Simulation summary

Q: What does DFT (PBEsol) give for spinel CdIn2O4 in Fd-3m (-1.2% biaxial strain in the (111) plane)?
A: The calculated band gap E_g is 0.99 eV.

Task: estimate the DFT-LDA result for the calcium aluminum sulfide CaAl2S4 in R-3m, rhombohedral (under +1.5% shear between [1-100] and [0001]).
Answer: calculated band gap E_g 1.42 eV
In the lab, unstrained CaAl2S4 (Fddd) shows a band gap of 4.63 eV (single crystal, 300 K, optical energy gap).

Task: estimate the r2SCAN0 result for the rubidium zinc phosphide RbZnP in P4/nmm, tetragonal.
Answer: calculated band gap E_g 1.83 eV

Task: estimate the HSE06 hybrid DFT result for TiRhPt in P63/mmc.
Answer: calculated band gap E_g 0.00 eV